First-principles data

Formula & Space group & System & Functional & Remark & Result & experimental value \\
\hline
Sr2CrN3 & P-1 & - & r²SCAN & - & computed band gap 0.9 eV & - \\
CaZrNi2Sb2 & P-4m2 & - & GGA-PBE & - & density 6.66 g/cm³; energy above competing phases 4 meV/atom; cohesive energy 4.56 eV/atom & - \\
O3-type NaCrS₂ & R3̄m & - & r²SCAN+rVV10 & the magnetic order is undecided & largest atomic moment 2.81 μB; magnetisation 0.50 T; lead of parallel spins over the best other order -0.2 meV per magnetic atom & ordered moment = 3 μB (O3-type layered, rhombohedral, for Cr, quoted experimental value) \\
LiHS & Ama2 & - & GGA-PBE & - & computed least direct gap 3.44 eV & - \\
vacancy-ordered double perovskite Cs₂WBr₆ & - & - & GGA-PBE & - & formation energy -1.1 eV/atom & formation enthalpy = -1132 kJ/mol (single crystal, 298 K) \\
MnBrCl & Pmn2₁ & - & r²SCAN+U+rVV10 & - & computed band gap 3.6 eV & - \\
Mg₄TiGe₃O₁₂ & R3 & - & HSE & - & formation energy -2.4 eV/atom & - \\
BiGeTaO₆ & Cc & - & r²SCAN+rVV10 & - & volume 13 Å³/atom & - \\
CsCr₅Te₂Se₆ & C2/m & - & GGA-PBE & - & density 5.57 g/cm³; energy above competing phases 31 meV/atom; cohesive energy 3.53 eV/atom & - \\
MnMo₂O₄ & Cmcm & - & r²SCAN+U & - & volume 11 Å³/atom & - \\
CrMnGaC & P6₃mc & - & GGA-PBE & - & density 6.99 g/cm³; energy above competing phases -3 meV/atom; cohesive energy 4.77 eV/atom; states at Fermi level 0.48 per eV per atom & - \\
Sc2Co3Si & P63/mmc & - & r²SCAN & - & net magnetic moment 0.0 μB/atom & - \\
K₂NiXeO₆ & Fm3̄m & - & r²SCAN+U & - & formation energy -0.5 eV/atom & - \\
cadmoindite (CdIn₂S₄) & - & - & GGA-PBE & - & volume 24 Å³/atom & volume = 22.48 Å³/atom (diffraction) \\
NaRuTeO₆ & P2/c & - & r²SCAN+rVV10 & - & cohesive energy 4.32 eV/atom & - \\
Rb2Pd3Se4 & Fmmm & - & GGA-PBE & - & net magnetic moment 0.0 μB/atom & - \\
Hf9Re4Cu & P63/mmc & - & r²SCAN & - & net magnetic moment 0.0 μB/atom & - \\
RbKO & Pnma & - & r²SCAN+rVV10 & - & computed band gap 3.0 eV & - \\
Cu₄Au₂O₇ & C2 & - & r²SCAN & - & density 7.87 g/cm³; energy above competing phases 61 meV/atom; cohesive energy 3.73 eV/atom & - \\
KMnF₃ & I4/mcm & - & r²SCAN+rVV10 & - & largest atomic moment 4.19 μB; magnetisation 0.00 T; lead of parallel spins over the best other order -51 meV per magnetic atom & KMnF3 (Pnma): ordered moment = 4.8 μB (for Mn, give or take 0.2, at 10 K, by neutron diffraction, on a powder) \\
Ag₂AlCrO₄ & P3̄m1 & - & r²SCAN+U & - & formation energy -1.9 eV/atom & - \\
Rh₃Ga & Pmmn & - & GGA-PBE & - & volume 14 Å³/atom & - \\
Pb₃(PO₄)₂ & C2/c & - & r²SCAN & - & computed band gap 3.9 eV & - \\
LiRuO2F2 & I41md & - & r²SCAN & - & formation energy -2.0 eV/atom & - \\
Ti₄B₆N & R3̄m & without spin polarization & GGA-PBE & - & density 4.65 g/cm³; cohesive energy 6.96 eV/atom; states at Fermi level 0.40 per eV per atom & - \\
MnNb₃N₄ & Pm3̄m & - & r²SCAN & - & formation energy -1.0 eV/atom & - \\
Ni₂VO₄ & Fd3̄m & - & r²SCAN & - & largest atomic moment 1.56 μB; magnetisation 0.50 T; size of the spin polarisation at Fermi level 100 % & - \\
Mn₄Fe₃ZnC₂ & Pmmm & - & r²SCAN & - & formation energy 0.0 eV/atom & - \\
NbPtIn & Pnma & - & HSE & - & computed band gap 0.0 eV & - \\
GdThPd2 & Amm2 & - & r²SCAN & - & density 10.55 g/cm³; energy above competing phases -13 meV/atom; cohesive energy 5.36 eV/atom; states at Fermi level 0.72 per eV per atom & - \\
K₃Mo₂NF₆ & I4/mmm & - & r²SCAN & - & net magnetic moment 0.0 μB/atom & - \\
Na₂SnCl₄ & Imma & - & r²SCAN & - & volume 29 Å³/atom & - \\